α-cristobalite silicon dioxide [No. 92], +1% biaxial strain in the (100) plane by HSE06@PBE -> theoretical lowest direct band-gap energy E_dir 7.377 eV; vs observed: unstrained SiO2 (P42/mnm): optical gap 8.75 eV (single crystal, 290 K, optical absorption threshold)